{"formula": "tetragonal Sr₂Sb", "sg": "I4/mmm", "xc": "DFT-r2SCAN", "volume per atom [Å³/atom]": 37.9, "observed": "volume = 36.29 Å³/atom (diffraction)"}
{"formula": "cubic La₆Sc₂SO", "sg": "Fm3̄m", "xc": "MACE-MPA-0 (machine-learned potential)", "volume per atom [Å³/atom]": 29.9}
{"formula": "beta-HfMo2O8", "sg": "C2/c", "xc": "DFT-r2SCAN", "volume per atom [Å³/atom]": 12.9}
{"formula": "Mg2GeO4", "sg": "Imma", "case": "at 4 GPa", "xc": "r2SCAN+SOC", "volume per atom [Å³/atom]": 10.0, "observed": "Mg2GeO4 (Fd-3m) at ambient pressure: volume = 10.01 Å³/atom (diffraction)"}
{"formula": "rhombohedral BaIr₂Ni", "sg": "R3̄m", "xc": "r2SCAN+rVV10+SOC", "volume per atom [Å³/atom]": 22.7}
{"formula": "rhombohedral Sn₃CdSSe₃", "sg": "R3m", "xc": "DFT-HSE06", "remark": "doubtful: the cells may differ in a second way, such as a distortion that only some of them made, so their differences needn't come from the stated change", "volume per atom [Å³/atom]": 25.5}
{"formula": "tetragonal HfTiInAl", "sg": "P4mm", "xc": "DFT-HSE06", "volume per atom [Å³/atom]": 18.8}
{"formula": "hexagonal TiNiGa", "sg": "P6̄2m", "xc": "r2SCAN+SOC", "volume per atom [Å³/atom]": 13.6, "observed": "volume = 14.08 Å³/atom (diffraction)"}